- cubic Sm₂Rh₆BC (Fm3̄m, no. 225): LDA+U density of states within about 0.2 eV of the Fermi level 2.194 states/eV per atom, spin polarisation near the Fermi level 73.66 %, largest spin moment on one atom 5.199 μB
- ScCdGaAl (Pmmm): r²SCAN+SOC density of states within about 0.2 eV of the Fermi level 0.301 states/eV per atom, mean Fermi velocity 8.080 10⁵ m/s
- rhombohedral SrMgIrGa (R3m, no. 160): r2SCAN density of states within about 0.2 eV of the Fermi level 0.565 states/eV per atom, Drude plasma energy (mean over directions) 4.503 eV, Drude plasma energy (in the basal plane) 5.366 eV, Drude plasma energy (along c) 1.802 eV, resistivity times mean free path, ρλ (mean over directions) 16.90 10⁻¹⁶ Ω m², resistivity times mean free path, ρλ (in the basal plane) 12.43 10⁻¹⁶ Ω m²
- tetragonal AuCuIn₄ (P4/mmm, no. 123), +1% biaxial strain in the (110) plane: OFR2 density of states within about 0.2 eV of the Fermi level 0.338 states/eV per atom, energy relative to the unstrained cell 1.016 meV/atom, mean in-plane stress, positive in tension 1.015 GPa
- monoclinic molybdenum diphosphide (MoP₂) (C2/m, no. 12), -1.5% biaxial strain in the (001) plane: TASK density of states within about 0.2 eV of the Fermi level 0.177 states/eV per atom
- tetragonal CaGeN (P4/nmm, no. 129), +1% uniaxial strain along [001]: HSE06 density of states within about 0.2 eV of the Fermi level 0.146 states/eV per atom, energy relative to the unstrained cell 1.273 meV/atom, uniaxial stress, positive in tension 2.558 GPa
- bcc elemental lithium, -1.2% uniaxial strain along [001]: PBEsol density of states within about 0.2 eV of the Fermi level 0.482 states/eV per atom, mean Fermi velocity 8.363 10⁵ m/s, Drude plasma energy (mean over directions) 6.716 eV, Drude plasma energy (in the basal plane) 6.708 eV, Drude plasma energy (along c) 6.730 eV, resistivity times mean free path, ρλ (mean over directions) 9.420 10⁻¹⁶ Ω m² [measured: unstrained Li (Im-3m): plasma energy 6.4 eV (Drude fit to optical data)]
- orthorhombic TaZr₃C₂N₂ (Cmmm, no. 65): PBEsol density of states within about 0.2 eV of the Fermi level 0.292 states/eV per atom, shear modulus (Hill average) 185.8 GPa, Young's modulus (Hill average) 456.1 GPa, Poisson's ratio (Hill average) 0.227, longitudinal speed of sound in a polycrystal 7.680 km/s, transverse speed of sound in a polycrystal 4.563 km/s
- Ta2V3C2N3 (P-6m2): r²SCAN+D3(BJ) density of states within about 0.2 eV of the Fermi level 0.486 states/eV per atom
- tetragonal CoPdNi₂N (P4/mmm, no. 123): r²SCAN+SOC density of states within about 0.2 eV of the Fermi level 0.838 states/eV per atom, largest spin moment on one atom 1.941 μB, largest orbital moment on one atom, in size 0.080 μB
- TaSi (I41md): r²SCAN+SOC density of states within about 0.2 eV of the Fermi level 0.761 states/eV per atom, mean Fermi velocity 2.416 10⁵ m/s
- orthorhombic Hf₃TiCN₃ (Immm, no. 71): r²SCAN+SOC density of states within about 0.2 eV of the Fermi level 0.291 states/eV per atom
- trigonal CuAsSe (P3̄m1, no. 164): LDA density of states within about 0.2 eV of the Fermi level 0.303 states/eV per atom
- IrAgZn4Si2 (P-6m2): HSEsol density of states within about 0.2 eV of the Fermi level 0.197 states/eV per atom
- tetragonal IrPt₃ (P4/mmm, no. 123): r²SCAN+SOC density of states within about 0.2 eV of the Fermi level 1.461 states/eV per atom
- MnP-type palladium monosilicide, -2% biaxial strain in the (001) plane: optB88-vdW density of states within about 0.2 eV of the Fermi level 0.287 states/eV per atom, energy relative to the unstrained cell 7.023 meV/atom, mean in-plane stress, positive in tension -3.774 GPa